Simulation summary

As measured, SiO2 (P42/mnm) has an optical gap of 8.75 eV (single crystal, 290 K, optical absorption threshold). silica (space group C2, No. 5) was studied in PBE, where its calculated Eg^dir equals 6.074 eV.
A sheet of antimony oxysulfide (uniaxial ΔL/L0 = +2.4% along the in-plane direction orthogonal to a shortest lattice vector) was studied in HSE06, where its calculated Eg^dir equals 2.865 eV.
KSrZrNbO6 (space group P4/nmm, No. 129) (+2.25% (001) biaxial strain) was studied in HSE06@PBE, where its calculated Eg^dir equals 2.959 eV.
Experiment gives unstrained CdF2 (Fm-3m) a smallest direct gap of 8.7 eV. Within r2SCAN, fluorite CdF2 (space group Fm-3m) (+2% biaxial strain in the (111) plane, other dimensions held) is found to have a calculated Eg^dir of 3.865 eV.
Within rev-vdW-DF2, Sn2Pt2S7Se (space group P3m1, No. 156) is found to have a calculated Eg^dir of 1.242 eV.
Experimentally, InSe (P63/mmc) has a band gap of 1.34 eV (as the energy of the lowest free exciton, at 17 K, by optical absorption, on a single crystal). β-InSe (space group P63/mmc) was studied in B3LYP, where its calculated Eg^dir equals 1.437 eV.
Experiment gives Si3N4 (γ, spinel, Fd-3m) a band gap of 5.05 eV (direct). Within PBEsol, β-silicon nitride (P63 before optimization) is found to have a calculated Eg^dir of 4.394 eV.
NaNbO2 (space group P63/mmc, No. 194) was studied in HSE06, where its calculated Eg^dir equals 2.459 eV.
Within r2SCAN, CaBe2As2 (space group P-3m1, No. 164) (uniaxial strain ∥ [0001]: -1%) is found to have a calculated Eg^dir of 1.864 eV.
Sr3ZrTi2O9 (space group P4/mmm, No. 123) was studied in r²SCAN+rVV10, where its calculated Eg^dir equals 2.530 eV.
Within HSE06@PBE, Ga4Al4NP7 (space group Cm, No. 8) (+2.4% [001]/[010] shear strain) is found to have a calculated Eg^dir of 0.921 eV.
Measurements on unstrained Sn3N4 (γ, spinel, Fd-3m) find a band gap of 1.6 eV (direct, approximate). beta-tin nitride ((0001) biaxial strain, ε∥ = -3%, ε⊥ = 0) was studied in HSEsol, where its calculated Eg^dir equals 1.658 eV.
GeSnO4 (space group P-4m2) was studied in HSE06@PBE, where its calculated Eg^dir equals 2.149 eV.
Within RPBE+D3, In2GaP3 (space group Imm2) is found to have a calculated Eg^dir of 1.037 eV.
Within PBEsol+D3(BJ), KLiBi2O6 (space group R3, No. 146) is found to have a calculated Eg^dir of 0.324 eV.
Measurements on unstrained ZnSe (wurtzite, P63mc) find a band gap of 2.8 eV (300 K, direct). Within GW (G0W0 from PBE), wurtzite ZnSe (space group P63mc) (+3% biaxial strain in the (0001) plane) is found to have a calculated Eg^dir of 2.156 eV.
Within PBE+D3(BJ), Hf3SnS8 (space group P-3m1, No. 164) ((0001) biaxial strain, ε∥ = +3%, ε⊥ = 0) is found to have a calculated Eg^dir of 1.733 eV.
Within revPBE, a sheet of tungsten ditelluride is found to have a calculated Eg^dir of 1.029 eV.
As measured, BaS (Fm-3m) has a smallest direct gap of 3.94 eV (NaCl structure, 2 K, at X). NaCl-type barium sulfide was studied in rSCAN, where its calculated Eg^dir equals 2.677 eV.
GaAlN2 (space group P3m1, No. 156) ((0001) biaxial strain, ε∥ = +2.25%, ε⊥ = 0) was studied in GW (G0W0 from PBE), where its calculated Eg^dir equals 3.494 eV.
Within PBE, W2MoO9 (space group Cmmm) (+3% biaxial strain in the (100) plane, other dimensions held) is found to have a calculated Eg^dir of 1.017 eV.
In the lab, unstrained Cs2SnCl6 (Fm-3m) shows an optical gap of 4.89 eV (powder, diffuse reflectance). vacancy-ordered double perovskite Cs2SnCl6 (space group Fm-3m) (-3% biaxial strain in the (110) plane) was studied in r2SCAN, where its calculated Eg^dir equals 3.038 eV.
Within HSE06@PBE, HZO (space group Pc, No. 7) (at 8 GPa) is found to have a calculated Eg^dir of 6.157 eV.
Ga4Se3S (space group P3m1, No. 156) ((0001) biaxial strain, ε∥ = -4.5%, ε⊥ = 0) was studied in r²SCAN+D3(BJ), where its calculated Eg^dir equals 2.461 eV.